Simulation summary

Crystal & Space group & expt. & Theory & Remark & Result \\
\hline
ordered PbZr0.5Ti0.5O3 & P4mm & - & HSE06 hybrid DFT & - & theoretical band gap 3.47 eV \\
HfCrNSe2 & P2_1/m & - & r²SCAN+rVV10 & - & formation energy from the elements -1.35 eV per atom \\
ScHf3N5 & P-1 & - & r²SCAN+rVV10 & - & magnetization M 0.00 μB/atom \\
AuTi2Mg & P2_1 & - & r2SCAN meta-GGA & - & magnetization M 0.01 μB/atom \\
Fe2MoB4 & Immm & - & r2SCAN meta-GGA & - & formation energy from the elements -0.32 eV per atom \\
CdLi2SiTe4 & I-42m & - & r²SCAN+rVV10 & - & formation energy from the elements -0.60 eV per atom \\
V4Ga2S7 & R3m & - & r2SCAN meta-GGA & - & magnetization M 0.00 μB/atom \\
MnSi2Bi & P4/nmm & - & r²SCAN+rVV10 & - & maximum on-site magnetic moment 2.07 μB; spontaneous magnetization 0.00 T; modulus of the electron spin polarization P(EF) 0.00 %; energy gain of the FM state over the most stable alternative spin configuration -30 meV per magnetic atom \\
VSr2O4F & Pbcm & - & r2SCAN meta-GGA & - & mass density 3.79 g/cm³; formation energy ΔEcp relative to the most competing phases 72 meV atom⁻¹; crystal binding energy relative to isolated atoms 5.85 eV per atom \\
GeSe & R-3m & GeSe (Pnma): formation enthalpy = -50.3 kJ/mol (298.15 K, fluorine combustion calorimetry) & r²SCAN+D4 & - & formation energy from the elements -0.24 eV per atom \\
α-Ti2O3 & - & density = 4.6 g/cm³ (trigonal), cohesive energy = 6.641 eV per atom (heats of formation) & r2SCAN meta-GGA & - & mass density 4.63 g/cm³; formation energy ΔEcp relative to the most competing phases -21 meV atom⁻¹; crystal binding energy relative to isolated atoms 6.74 eV per atom; Fermi-level density of states 0.21 per eV per atom \\
Rh4Fe3MnO12 & P-6m2 & - & r²SCAN+U & - & formation energy from the elements -1.33 eV per atom \\
ScSiBi4 & P2_1/m & - & r²SCAN+rVV10 & - & cell volume per atom 27.6 Å3/atom \\
CrBiGeO5 & Pbam & - & r²SCAN+U+rVV10 & - & mass density 7.42 g/cm³; formation energy ΔEcp relative to the most competing phases -12 meV atom⁻¹ \\
Hf2Se5 & P2_1/m & - & r2SCAN meta-GGA & - & cell volume per atom 25.6 Å3/atom \\
marcasite-type RuP2 & - & - & r²SCAN+rVV10 & - & formation energy from the elements -0.70 eV per atom \\
HfInGa2 & P2/m & - & r2SCAN meta-GGA & - & mass density 9.14 g/cm³; formation energy ΔEcp relative to the most competing phases 28 meV atom⁻¹; crystal binding energy relative to isolated atoms 3.96 eV per atom; Fermi-level density of states 0.27 per eV per atom \\
CoGe2 & Cmce & - & r2SCAN meta-GGA & - & G 78 GPa; Young's modulus 199 GPa \\
Au2Ta & I4/mmm & - & r2SCAN meta-GGA & - & magnetization M 0.00 μB/atom \\
YSr2F7 & P2_1/c & - & r2SCAN meta-GGA & - & magnetization M 0.00 μB/atom \\
SrBeO2 & P3121 & - & r2SCAN meta-GGA & - & mass density 4.49 g/cm³; formation energy ΔEcp relative to the most competing phases 42 meV atom⁻¹; crystal binding energy relative to isolated atoms 5.76 eV per atom \\
CuPO4 & Pnma & - & r²SCAN+U & - & cell volume per atom 12.9 Å3/atom \\
CdCu2SiS4 & I-42m & CdCu2SiS4 (Pmn21): volume = 19.24 Å³/atom (diffraction) & r²SCAN+rVV10 & - & cell volume per atom 18.9 Å3/atom \\
Sc2Ba3N4 & C2/c & - & r2SCAN meta-GGA & - & theoretical min. direct gap 1.91 eV \\
FeCN3H6S2 & P2_1/c & - & r²SCAN+rVV10 & - & formation energy from the elements -0.37 eV per atom \\
MoZr2CuN4 & P1 & - & r2SCAN meta-GGA & - & cell volume per atom 12.4 Å3/atom \\
ordered Hg0.25Cd0.75Te & Pmn2_1 & - & r²SCAN+rVV10 & - & cell volume per atom 34.7 Å3/atom \\
AlFeCuAgTe4 & Pmm2 & - & r²SCAN+rVV10 & - & formation energy from the elements -0.20 eV per atom \\
Li7O2 & P-3m1 & - & r2SCAN meta-GGA & - & formation energy from the elements -1.20 eV per atom \\
ReTi2O6 & Pbcn & - & HSE06 hybrid DFT & - & theoretical band gap 2.18 eV \\
marcasite LiO2 & - & - & HSE06 hybrid DFT & - & theoretical min. direct gap 2.41 eV; mass density 2.29 g/cm³; formation energy ΔEcp relative to the most competing phases 64 meV atom⁻¹ \\
W3Fe4NiO16 & C2 & - & r²SCAN+U & the magnetic order is undecided & maximum on-site magnetic moment 3.93 μB; spontaneous magnetization 0.36 T; energy gain of the FM state over the most stable alternative spin configuration -57 meV per magnetic atom \\